{"formula": "ZrGa3", "sg": "No. 221", "xc": "DFT (r2SCAN)", "remark": "without LO-TO splitting", "top zone-centre optical mode [cm⁻¹]": 225}
{"formula": "SrAl4", "sg": "No. 139", "case": "on the lattice of SrGa4", "xc": "DFT (PBEsol)", "mean nearest-neighbour (NN) spacing [angstrom]": 2.708, "mean distance between the Al site and its first-shell neighbors [angstrom]": 2.599}
{"formula": "Cu2CoSn", "sg": "No. 225", "xc": "DFT (PBEsol)", "magnetization M [μB/atom]": 0.20}
{"formula": "β-Y2Si2O7", "case": "-0.5% uniaxial strain along [001]", "xc": "DFT (PBE)", "theoretical band gap [eV]": 4.87}
{"formula": "h-ScN", "sg": "No. 194", "case": "started as wurtzite", "xc": "DFT (PBEsol)", "bulk modulus B [GPa]": 172, "experiment": "ScN (Fm-3m): bulk modulus 221 GPa (powder, synchrotron XRD in a diamond anvil cell to 53.9 GPa)"}
{"formula": "zinc-blende InSb", "sg": "F-43m", "xc": "DFT (r2SCAN)", "bulk modulus B [GPa]": 44, "experiment": "bulk modulus 47.4 GPa (zincblende)"}
{"formula": "ZrS2", "case": "sheet", "xc": "DFT (PBEsol)", "remark": "without LO-TO splitting", "top zone-centre optical mode [cm⁻¹]": 342}
{"formula": "hexagonal MnNiGe", "xc": "DFT-LDA", "magnetization M [μB/atom]": 0.89}
{"formula": "Na2BiNbO6", "sg": "No. 148", "case": "at 2 GPa", "xc": "DFT (PBE)", "electron effective mass [m0]": 0.53}
{"formula": "beta-Si3N4", "xc": "PBE+D3(BJ)", "theoretical band gap [eV]": 4.14, "experiment": "Si3N4 (amorphous): band gap 5.0 eV (stoichiometric)"}
{"formula": "Ba3ZrTi2O9", "sg": "No. 99", "xc": "DFT (PBE)", "theoretical band gap [eV]": 1.87}
{"formula": "AlB5P6", "sg": "No. 189", "case": "at 2 GPa", "xc": "DFT-LDA", "remark": "doubtful: the gap is so narrow that the bands may be crossed or inverted", "theoretical minimum direct band gap [eV]": 0.332}
{"formula": "ScVHg", "sg": "I4mm", "xc": "DFT (PBEsol)", "remark": "not the ground state", "formation energy from the elements [eV/atom]": 0.06}
{"formula": "ordered CdSe0.5Te0.5", "sg": "No. 166", "xc": "DFT (PBEsol)", "formation energy from the elements [eV/atom]": -0.35}
{"formula": "In5Ga2Sb7", "sg": "R3m", "xc": "DFT (PBE)", "remark": "doubtful", "density of states within about 0.4 eV of the Fermi energy [states/eV per atom]": 0.064}
{"formula": "TaTiCo6", "sg": "No. 187", "xc": "DFT (PBE)", "density of states within about 0.2 eV of the Fermi energy [states/eV per atom]": 1.048}